Computed values

When Ag4HClBr2 (space group P2/m, No. 10) is calculated with DFT (LDA), the volume is 18.0 Å³ per atom. When AlCo3Ta2 (space group Cmmm, No. 65) is calculated with PET-OMat-S (machine-learned potential), the volume is 13.4 Å³ per atom. When GaNiTa (space group F-43m, No. 216) ((001) in-plane biaxial strain of +2%) is calculated with DFT (r2SCAN), the volume is 15.8 Å³ per atom. When PtSb2 (space group Fm-3m) is calculated with HSE03, the volume is 23.8 Å³ per atom. In experiments on PtSb2 (Pa-3), the volume is 22.28 Å³/atom (diffraction). When CuYSrS3 (space group Cmcm, No. 63) is calculated with DFT (PBEsol), the volume is 20.9 Å³ per atom. We ran DFT (PBEsol) on PbSnCd2Ge2P2As2 (space group P1, No. 1) ((100) in-plane biaxial strain of +1.6%) and found that its volume is 24.3 Å³ per atom. We ran SG4 on orthorhombic copper germanium selenide (space group Imm2, No. 44) and found that its volume is 21.1 Å³ per atom. In experiments on Cu2GeSe3 (Cc), the volume is 21.48 Å³/atom (293 K, diffraction). We ran r2SCAN+rVV10 on SnO (space group Pca21) (at 6 GPa) and found that its volume is 15.5 Å³ per atom. When SnO (P4/nmm) at ambient pressure is measured, the volume is 18.13 Å³/atom (296 K, diffraction). When SnPb2Se3 (space group P2_1/m, No. 11) is calculated with DFT (PBEsol), the volume is 27.7 Å³ per atom. We ran Buckingham (force field) on anatase titania and found that its volume is 11.3 Å³ per atom. In experiments on it, the volume is 11.17 Å³/atom (diffraction). When Pb3ZnSe4 (space group P4/mmm) is calculated with DFT (r2SCAN), the volume is 27.4 Å³ per atom. We ran hybrid DFT (HSE06) on rhombohedral lanthanum gallate (under 5 GPa pressure) and found that its volume is 11.5 Å³ per atom. Experimentally, LaGaO3 (R-3c) at ambient pressure has a volume of 11.91 Å³/atom (diffraction).